| Formula | Symmetry | Functional | Remark | Result | lab value |
|---|---|---|---|---|---|
| LiAl7Si2N10 | P21 | r2SCAN meta-GGA | - | splitting between the top two valence bands at the VBM 0.14 eV; closest approach in energy of the next band to the lowest conduction band in the vicinity of the CBM 0.33 eV; smallest separation ΔE_min to the next band for near-edge hole states 0.00 eV; energy separation between the CBM and the opposite-spin conduction band edge 0.00 eV; depth of the highest opposite-spin valence state below the valence band maximum 0.00 eV | - |
| Pt3Pb2Te2 | Pmmn | r2SCAN+rVV10 | - | formation energy from the elements -0.31 eV per atom | - |
| CaBe2As2 | P-3m1 | HSE06+D3, of the electrons alone, at long wavelengths | - | birefringence Δn 0.105; refractive index (RI) 2.991 | - |
| In2S3 | Pbcn | a learned potential, quasi-harmonic to first order, on a structure that the potential relaxed and DFT didn't | - | thermal expansion coefficient along the c axis at 300 K from a machine-learned potential 5.9 ppm/K | In2S3 (tetragonal beta, ordered-vacancy defect spinel, I41/amd): linear thermal expansion coefficient 6.7 10⁻⁶/K (along c, 309 to 704 K, temperature-dependent synchrotron powder XRD) |
| Ca2MgPt2 | Immm | DFT (PBEsol) | - | smallest principal value of the phonon-limited resistivity tensor at 300 K 7.94 uOhm cm; ratio of the largest to the smallest principal resistivity 1.53; ρ(300 K) for 8 nm × 8 nm wire 18.5 uOhm cm | - |
| TiTaB4 | P6/mmm | DFT (PBEsol) | - | smallest principal value of the phonon-limited resistivity tensor at 300 K 5.07 uOhm cm; ratio of the largest to the smallest principal resistivity 1.01; resistivity due to phonon scattering at 77 K, calculated with Ziman's formula 0.33 uOhm cm; phonon-limited temperature coefficient of resistivity α (300 K) 0.50 % per K; Drude relaxation time at 300 K 19.5 fs; PBEsol plasma energy 7.03 eV | - |
| CsLiZnSe2 | I-4m2 | r2SCAN+rVV10 | - | total magnetic moment per atom 0.00 Bohr magnetons per atom | - |
| PbTeCl4 | I4/m | r2SCAN+rVV10 | - | total magnetic moment per atom 0.00 Bohr magnetons per atom | - |
| ordered Na0.5Li0.5F | R3m | r2SCAN+rVV10 | without LO-TO splitting | top zone-centre optical mode 671 cm-1 | - |
| YRu2RhB2 | Cmmm | r2SCAN meta-GGA | - | total magnetic moment per atom 0.00 Bohr magnetons per atom | - |
| Bi2TeF4 | R-3m | HSE06 hybrid DFT | - | theoretical band gap 1.89 eV | - |
| barium zincate | Cmcm | r2SCAN meta-GGA | - | total magnetic moment per atom 0.00 Bohr magnetons per atom | - |
| Na3Ti2Si2O8(PO4) | Cc | r2SCAN meta-GGA | - | formation energy from the elements -2.85 eV per atom | - |
| ZnSeO3 | P21/c | r2SCAN meta-GGA | - | formation energy from the elements -1.19 eV per atom | ZnSeO3 (phase not stated): formation enthalpy -155.9 kcal/mol (298 K) |
| HfGeO4 | I41/a | HSE06 hybrid DFT | - | theoretical minimum direct band gap 6.40 eV | - |
| vanadium pentoxide | C2 | r2SCAN meta-GGA | without LO-TO splitting | top zone-centre optical mode 1046 cm-1 | V2O5 (layered V2O5 (PDF 41-1426), Pmmn): highest zone-centre phonon 996 cm⁻¹ (powder, operando Raman spectroscopy) |